Computed values

compound	symmetry	case	theory	remark	result	experiment
LiV4Cr3O12	P1	-	PBE+U	-	net magnetic moment 0.75 μB/atom	-
Cs4BaBr6	R-3c	+1.2% uniaxial strain along [11-20]	PBEsol	-	volume 41.3 Å³/atom	-
K3Cl2Br	I4/mmm	+1% uniaxial strain along [110]	PBEsol	-	lowest optical phonon at the zone centre (negative if imaginary) 39.27 cm⁻¹	-
GaBP2	P-4m2	-	optB88-vdW	-	hole mass (harmonic mean over directions) 0.247 m_e	-
B2 RhAl	Pm-3m	-	r2SCAN	-	density of states within about 0.2 eV of the Fermi level 0.242 states/eV per atom; mean Fermi velocity 6.126 10⁵ m/s; melting point 2692 K	melting point = 2333 K (phase-diagram study by thermal analysis)
MgCuZn2O4	Pm	-	PBEsol	-	formation energy -1.50 eV/atom	-
ordered Sn0.2Si0.8C	P3m1	+0.5% biaxial strain in the (11-20) plane	PBE	without LO-TO splitting	highest zone-center phonon frequency 893 cm-1	-
L12 NbIr3	-	-	r2SCAN+rVV10	-	density of states within about 0.2 eV of the Fermi level 0.346 states/eV per atom; mean Fermi velocity 6.443 10⁵ m/s; shear modulus (Hill average) 221.4 GPa; Young's modulus (Hill average) 547.4 GPa; elastic constant C11 571.1 GPa; elastic constant C12 233.0 GPa	-
Ba2SrTi3O9	Cmmm	+2.4% uniaxial strain along [100], other dimensions held	PBEsol	-	mean electron effective mass 0.57 m_e	-
ordered Sn0.125Si0.875C	Cm	+1.5% shear strain between [001] and [010]	r2SCAN	-	mean distance to the nearest neighbour 1.891 Å; shortest distance from Sn to its first shell of neighbours 2.059 Å; longest distance from Sn to its first shell of neighbours 2.134 Å	-
LaScAl2O6	P-3m1	+1% biaxial strain in the (10-10) plane, other dimensions held	PBE	-	mean electron effective mass 0.41 m_e	-
B2 CoFe	-	-	PBEsol	without LO-TO splitting	highest zone-center phonon frequency 257 cm-1	-